DFT results

monoclinic Ge1 N8 Si5 in Pm | HSE06@PBE | theoretical largest gap near EF 5.744 eV | theoretical ε(lowest unoccupied) − ε(highest occupied) 5.744 eV
HfZrGe2O8 in I-4, neutral O vacancy (site 1 of 2), 24-atom cell | PBE0@PBE | theoretical largest gap near EF 4.664 eV | theoretical ε(lowest unoccupied) − ε(highest occupied) 4.664 eV
LaYTa2O8 in P2, Cl substituting for O (site 1 of 4), 12.5% Cl | HSE06@PBE | theoretical largest gap near EF 4.626 eV | theoretical ε(lowest unoccupied) − ε(highest occupied) 1.167 eV | cell spin magnetic moment 1 μ_B | largest local magnetic moment (spin contribution) 0.597 μ_B
cinnabar-type HgTe, neutral F(i) defect, 24-atom simulation cell, +2.25% equibiaxial strain parallel to (0001) | r2SCAN+D4 | theoretical largest gap near EF 0.561 eV | theoretical ε(lowest unoccupied) − ε(highest occupied) 0.000 eV; vs lab value: undoped HgTe (F-43m): band gap = 0 eV (a semimetal, at an unstated temperature)
HfSnO4 in Cmmm, Sb substituting for Sn, under +3% of biaxial strain in the (001) plane ({001} on the underlying tetragonal axes), 1 in 4 | r2SCANh | theoretical largest gap near EF 2.283 eV | theoretical ε(lowest unoccupied) − ε(highest occupied) 0.000 eV
tetragonal O6 Sn1 Sr2 Ti1 in I4/m | HSE03 | theoretical largest gap near EF 4.154 eV | theoretical ε(lowest unoccupied) − ε(highest occupied) 4.154 eV
rhombohedral Ba1 O8 P2 Sr2 in R-3m, Pb(Sr) defect, substituted fraction x = 1/4 | TPSS | theoretical largest gap near EF 4.134 eV | theoretical ε(lowest unoccupied) − ε(highest occupied) 4.134 eV
In2Al2AsSb3 in Pmm2, Cd substituting for In (next to 2 As and 2 Sb), 1 in 8 | r2SCAN | theoretical largest gap near EF 0.565 eV | theoretical ε(lowest unoccupied) − ε(highest occupied) 0.000 eV
trigonal Cd3 Mg1 Te6 Zn2 in P3m1 | PBEsol | theoretical largest gap near EF 0.826 eV | theoretical ε(lowest unoccupied) − ε(highest occupied) 0.826 eV
monoclinic Al6 As5 Ga1 Sb2 in Cm, neutral As(Sb) defect (site 2 of 2), 42 atoms per supercell | SCAN | theoretical largest gap near EF 0.451 eV | theoretical ε(lowest unoccupied) − ε(highest occupied) 0.451 eV
Al2 S1 Se1, neutral V(Se) defect in a sheet, 36 atoms per supercell | revPBE+D3(BJ) | theoretical largest gap near EF 1.409 eV | theoretical ε(lowest unoccupied) − ε(highest occupied) 1.409 eV
monoclinic Ge1 Mg2 N4 Si1 in Pc | PBE | theoretical largest gap near EF 3.482 eV | theoretical ε(lowest unoccupied) − ε(highest occupied) 3.482 eV
rhombohedral Cd1 Cs4 Hg1 Te2 in R-3m, neutral Cd(Hg) defect, -2% biaxial strain in the (0001) plane (cubic {111}), 32-atom supercell | PBE | theoretical largest gap near EF 1.600 eV | theoretical ε(lowest unoccupied) − ε(highest occupied) 1.600 eV
triclinic Ga1 Li1 Mo2 O8 in P-1, neutral V(O) defect (site 6 of 8), 24 atoms per supercell | HSE06@PBE | theoretical largest gap near EF 2.327 eV | theoretical ε(lowest unoccupied) − ε(highest occupied) 2.249 eV
pyrite-type CdSe2, I(Se) defect, substituted fraction x = 1/16 | HSE06@PBE | theoretical largest gap near EF 0.909 eV | theoretical ε(lowest unoccupied) − ε(highest occupied) 0.909 eV | cell spin magnetic moment 1 μ_B | largest local magnetic moment (spin contribution) 0.261 μ_B
tetragonal Cl2 Mg1 in P4_2/mnm, neutral Mg(i) defect, 24-atom simulation cell, -1% equibiaxial strain parallel to (001) | PBE | theoretical largest gap near EF 2.382 eV | theoretical ε(lowest unoccupied) − ε(highest occupied) 1.779 eV; vs lab value: undoped Cl2 Mg1 (R-3m): band gap = 9.2 eV
tetragonal BaO2, Y(Ba) defect, substituted fraction x = 1/8 | HSE06@PBE | theoretical largest gap near EF 3.031 eV | theoretical ε(lowest unoccupied) − ε(highest occupied) 3.031 eV | cell spin magnetic moment 1 μ_B | largest local magnetic moment (spin contribution) 0.333 μ_B
Ba2SrTi3O9 in P4mm, neutral Ti vacancy (site 1 of 3), 30-atom cell | r2SCAN | theoretical largest gap near EF 1.842 eV | theoretical ε(lowest unoccupied) − ε(highest occupied) 0.000 eV
monoclinic Hg3 Mg2 S1 Te4 in Cm | HSE03 | theoretical largest gap near EF 0.771 eV | theoretical ε(lowest unoccupied) − ε(highest occupied) 0.771 eV
rhombohedral Ge1 Si13 in R3m, Ga(Si) defect (site 5 of 13), x_Ga = 2.56% | revTPSS (remark: doubtful) | theoretical largest gap near EF 0.208 eV
orthorhombic Al5 As6 Ga1 in Pmm2, Mg(Al) defect (site 1 of 3), x_Mg = 10% | mBJ | theoretical largest gap near EF 2.010 eV | theoretical ε(lowest unoccupied) − ε(highest occupied) 0.000 eV
triclinic As1 In2 P1 in P1, S(P) defect (site 3 of 3), substituted fraction x = 1/6 | r2SCAN | theoretical largest gap near EF 0.238 eV | theoretical ε(lowest unoccupied) − ε(highest occupied) 0.000 eV
rhombohedral Ge1 Mg2 O6 Ti1 in R3 | PBE | theoretical largest gap near EF 3.342 eV | theoretical ε(lowest unoccupied) − ε(highest occupied) 3.342 eV
Bi3 Sb1 Te6, Sn(Bi) defect (site 2 of 3) in a sheet, substituted fraction x = 1/6 | PBEsol (remark: doubtful: the moment doesn't fit the electron count, so bands are partly filled on this k-mesh) | theoretical largest gap near EF 0.482 eV | theoretical ε(lowest unoccupied) − ε(highest occupied) 0.000 eV